First-principles data

DFT (r2SCAN) gives Hf3GaO (space group Cmcm) a cell volume per atom of 16.2 Å3/atom.
r2SCAN+rVV10 predicts that a (103) slab of Zr<sub>2</sub>Si (dizirconium silicide) (space group I4/mcm) has a work function Φ of 3.68 eV.
hybrid DFT (HSE06) predicts that Y<sub>2</sub>Te<sub>3</sub> (yttrium(III) telluride) (space group Fddd) has a computed minimum direct band gap of 1.29 eV.
hybrid DFT (HSE06) gives Ag<sub>3</sub>La<sub>2</sub>RbTe<sub>8</sub> (space group P4mm) a computed VBM–CBM gap of 0.00 eV.
DFT (r2SCAN) gives CuMgSe3 (space group C2/c) a cell volume per atom of 22.9 Å3/atom.
r2SCAN+U predicts that double perovskite Ba<sub>2</sub>CoO<sub>6</sub>Re has an energy gain of the most stable spin configuration, collinear or otherwise, over ferromagnetic alignment of 0.0 meV per magnetic atom.
hybrid DFT (HSE06) predicts that ordered MgTe<sub>0.75</sub>Se<sub>0.25</sub> (space group Pmm2) has a computed minimum direct band gap of 2.95 eV.
DFT (r2SCAN) predicts that BaCaFeN<sub>2</sub> (space group C2/m) (remark: without scattering by spins) has a κ<sub>L</sub> along a at 300 K (BTE, r2SCAN) of 7.49 W/m·K, a lattice thermal cond. κ<sub>latt</sub> ∥ b (T = 300 K, r2SCAN, Boltzmann eq.) of 6.32 W/m·K, a κ<sub>ph</sub> ∥ c (300 K, BTE, r2SCAN) of 5.67 W/m·K, an isotropic average of the lattice thermal conductivity tensor at 300 K without isotopic disorder (phonon Boltzmann equation, r2SCAN meta-GGA) of 6.24 W/m·K and a lattice contribution to the thermal conductivity at 300 K, maximized over direction (Boltzmann equation, r2SCAN functional) of 7.52 W/m·K.
DFT (r2SCAN) gives ordered Hf<sub>0.25</sub>Ti<sub>0.75</sub> (space group P6<sub>3</sub>/mmc) a net transport spin polarization along the majority-spin direction of 0.00 %, a smallest principal value of the plasma frequency tensor of 3.60 eV, a largest principal value of the plasma frequency tensor of 3.60 eV, a ρ × λ of 13.3 10⁻¹⁶ Ω m², a resistivity × electron MFP, best axis of 12.1 10⁻¹⁶ Ω m² and a ρλ along the worst axis of 14.1 10⁻¹⁶ Ω m².
DFT (r2SCAN) gives a (012) slab of AlGd<sub>3</sub>O<sub>6</sub> (space group P-1) a specific surface energy of 0.95 J/m2.
DD-r2SCANH with spin-orbit coupling predicts that Sr4TeSe3 (space group R3m) has a computed VBM–CBM gap of 3.83 eV.
r2SCAN, from the optical spectrum predicts that CaGe<sub>7</sub>Rh<sub>3</sub> (space group R-3c) has a plasma frequency of the Drude term of 2.78 eV.
revTPSS gives La<sub>4</sub>Sb<sub>2</sub>Te (space group I4/mmm) a heat of formation of -1.23 eV per atom.
r2SCAN+rVV10 gives a (112) slab of Rb<sub>2</sub>S<sub>2</sub>TeTi (space group Cmcm) a specific surface energy of 0.35 J/m2.
BSE on r2SCAN predicts that LaV3O9 (space group P21/m) (element: O, site: O5) has a BSE depth of the lowest-energy O K-edge XAS peak below the CBM of 2.8 eV and a linear dichroism at the O 1s absorption edge of 4.89 Mb.
DFT (r2SCAN) predicts that F<sub>6</sub>MgPd (space group R-3) has a crystallographic density D<sub>x</sub> of 4.24 g cm⁻³, an energy relative to the most stable decomposition products of -69 meV per atom and an E<sub>coh</sub> of 3.74 eV per atom. Experiment gives it a density of 4.21 g/cm³ (LiSbF6 type, X-ray).
DFT (r2SCAN) gives AlAs<sub>3</sub>Ga<sub>2</sub> (space group I-4m2) a cell volume per atom of 22.8 Å3/atom.
DFT (PBEsol) gives a (10-11) slab of N<sub>3</sub>SiV<sub>4</sub> (space group P6<sub>3</sub>/mmc) a specific surface energy of 1.67 J/m2.
r2SCANh predicts that Cu<sub>2</sub>MgS<sub>4</sub>Si (space group Pmn2<sub>1</sub>) has a computed VBM–CBM gap of 2.97 eV. As measured, it has a band gap of 3.2 eV (powder, UV/Vis/NIR diffuse reflectance).
DFT (r2SCAN) gives Sm2Mn2O7 (space group Fd-3m) a bulk modulus B of 205 GPa.
DFT (r2SCAN) gives CsCu<sub>4</sub>Se<sub>3</sub> (space group P4/mmm) a crystallographic density D<sub>x</sub> of 6.16 g cm⁻³, an energy relative to the most stable decomposition products of 19 meV per atom, an E<sub>coh</sub> of 3.44 eV per atom and a N(E<sub>F</sub>) of 0.44 per eV per atom.
HSE06 with independent particles gives kesterite copper zinc germanium sulfide an independent-particle optical dielectric constant from the HSE06 band structure of 6.44 and a HSE06 absorption coefficient at 248 nm of 49.41 per μm. When Cu2ZnGeS4 (phase not stated) is measured, the electronic permittivity is 6.3 (Sellmeier extrapolation to infinite wavelength, spectroscopic ellipsometry).
DFT (r2SCAN) predicts that NiTiZn<sub>3</sub> (space group Pm-3m) has a crystallographic density D<sub>x</sub> of 7.36 g cm⁻³, an energy relative to the most stable decomposition products of 19 meV per atom, an E<sub>coh</sub> of 3.02 eV per atom and a N(E<sub>F</sub>) of 0.39 per eV per atom.
DFT (r2SCAN) gives LiSr<sub>2</sub>Tl<sub>3</sub> (space group Cm) a cell volume per atom of 30.1 Å3/atom.
r2SCAN+rVV10 gives ordered ZnTe<sub>0.8</sub>S<sub>0.2</sub> (space group Imm2) a magnetization M of 0.00 Bohr magnetons per atom.
DFT (r2SCAN) predicts that Ca<sub>3</sub>Ge<sub>4</sub>Re<sub>4</sub> (space group I-43m) has a bulk modulus B of 111 GPa.
DFT (r2SCAN) gives ordered Ta<sub>2.5</sub>Nb<sub>2.5</sub>Mo (space group P4/mmm) a modulus of rigidity of 39 GPa and a Young's modulus of elasticity of 111 GPa.
hybrid DFT (HSE06) gives Ba<sub>4</sub>OP<sub>2</sub> (space group P2<sub>1</sub>/c) a computed minimum direct band gap of 1.70 eV and a computed energy gap including spin-orbit interaction of 1.69 eV.
Kwant, on bands from HSE06 with spin-orbit coupling gives Rb5CuO2S (space group P4/mmm) a reverse tunneling current at V<sub>R</sub> = 0.3 V of -3.4 log₁₀ of A/cm².
DFT (r2SCAN) predicts that the (311) surface of CaGe(PO4)2 (space group C2/c) has a specific surface energy of 0.71 J/m2.
Boltzmann equation in r2SCAN, with Rh's mass set to 27 predicts that BeRh2O4 (space group Pnma) (temperature: 300, mass of: Rh, mass: 27.0) has a share of κ<sub>lat</sub> due to interband phonon tunnelling at 300 K (r2SCAN, Boltzmann equation, mass substitution on one element) of 1.00 %, a relative weight of four-phonon processes in the scattering of heat-conducting phonons at 300 K after changing the mass of one atomic species (r2SCAN Boltzmann transport) of 2.0 %, a Λ<sub>50</sub> at 300 K (phonon BTE, r2SCAN, mass of one element changed) of 142.1 nm, a κ<sub>ph</sub>,a (300 K, r2SCAN BTE, modified mass for one atomic species) of 80.76 W/m·K, a κ<sub>l</sub>,b (300 K, BTE, r2SCAN, mass substitution on one element) of 86.88 W/m·K and a κ<sub>ph</sub> ∥ c (300 K, phonon BTE, DFT-r2SCAN, modified mass for one element) of 91.49 W/m·K.
Boltzmann equation in r2SCAN gives YZnPO (space group R-3m) a coherence fraction κ<sub>C</sub>/(κ<sub>P</sub> + κ<sub>C</sub>) at 300 K from r2SCAN BTE calculations of 2.19 %, a max/min LTC anisotropy at 300 K (DFT-r2SCAN + BTE) of 1.62, a r2SCAN phonon thermal conductivity κ<sub>ph</sub> in the direction of poorest heat conduction at 300 K of 6.06 W/m·K, a mean relative phonon linewidth at 300 K (BTE, r2SCAN) of 2.01 % and a κ<sub>l</sub>,avg (300 K, phonon BTE, r2SCAN) of 8.55 W/m·K.